Task: estimate the PBEsol result for BaS2 (C2/c, no. 15) (+2% biaxial strain in the (001) plane).
Answer: a-axis length 9.284 Å, lattice parameter b 4.791 Å, c lattice constant 8.858 Å, density 3.874 g/cm³, average nearest-neighbor distance 2.449 Å and min. Ba–1NN distance 3.119 Å
Experimentally, BaS2 (C2/c) has a = 9.299, b = 4.736, c = 8.993 Å (diffraction, on the paper's own axes). Experimentally, unstrained BaS2 (YbS2 type, C2/c) has a density of 3.84 g/cm³ (single crystal, X-ray density, X-ray diffraction).

Task: estimate the PBE result for LiPSe2 (C2/m).
Answer: V/N 22 Å3/atom

Q: What does SevenNet-l3i5 (machine-learned potential) give for Na3TaS4 (P-43m, no. 215)?
A: The V/N is 41 Å3/atom.

Task: estimate the MACE-MPA-0 (machine-learned potential) result for TaRuZn2 (Fm-3m, no. 225) (remark: doubtful: the cell is unstable against strain in DFT).
Answer: C11 88.95 GPa, C12 198.9 GPa and C44 118.0 GPa

Task: estimate the PBEsol result for ZrHfO4 (I41/a).
Answer: V/N 11 Å3/atom

Q: What does LDA give for 1T-PtSe2 (P-3m1, no. 164) (-3% biaxial strain in the (0001) plane)?
A: The calculated electronic band gap is 0.0 eV.
In experiments on PtSe2 (1T, P-3m1), the band gap is 0.62 eV (film, bilayer, scanning tunneling spectroscopy).

Q: What does PBEsol give for PdPtTe2 (P-3m1, no. 164)?
A: The average DOS within approximately ±0.2 eV of the Fermi level is 0.521 states/eV per atom and the avg. Fermi velocity v_F is 5.613 10⁵ m/s.

Task: estimate the PBE+D3(BJ) result for Sc3B5N8 (P3m1, no. 156).
Answer: average DOS within approximately ±0.4 eV of the Fermi level 0.266 states/eV per atom

Q: What does PBEsol give for CoNi4Si10 (I4/mmm, no. 139) (-1% uniaxial strain along [100])?
A: The average DOS within approximately ±0.4 eV of the Fermi level is 0.235 states/eV per atom, the total energy per atom referenced to zero strain is 0.750 meV per atom and the σ_uniaxial (tensile > 0) is -1.425 GPa.

Q: What does PBEsol give for HfZrTaN3 (P-3m1)?
A: The V/N is 11 Å3/atom.

Q: What does PBEsol give for Ba2ZrGeO6 (I4/mmm, no. 139) (on the lattice of Ba2ZrPbO6)?
A: The average nearest-neighbor distance is 2.238 Å and the mean bond length between the Ge site and its 6 nearest neighbours is 2.039 Å.

Task: estimate the PBE result for rocksalt KH.
Answer: V/N 23 Å3/atom
Experiment gives it a volume of 23.15 Å³/atom (diffraction).

Q: What does PBEsol give for InAlN2 (P3m1) (+1% biaxial strain in the (0001) plane, other dimensions held)?
A: The m_e* is 0.14 m_0.

Q: What does r2SCAN give for Th3Tl5 (Cmcm, no. 63) (+1% biaxial strain in the (001) plane)?
A: The maximum first-shell Th–neighbour separation r_max is 3.661 Å and the (001) out-of-plane strain is -0.853 %.

Task: estimate the PET-MAD-S 1.6 (machine-learned potential) result for ordered Sn0.5Ge0.5O2 (I4_1md, no. 109) (+3% biaxial strain in the (001) plane, other dimensions held).
Answer: total energy per atom referenced to zero strain 22.72 meV per atom and mean in-plane stress (negative in compression) 10.28 GPa

Q: What does HSE06@PBE give for hexagonal H2CdO2?
A: The calculated electronic band gap is 3.3 eV.
Experiment gives H2CdO2 (P-3m1) a band gap of 4.45 eV (nanostructure, 40 nm, optical absorption).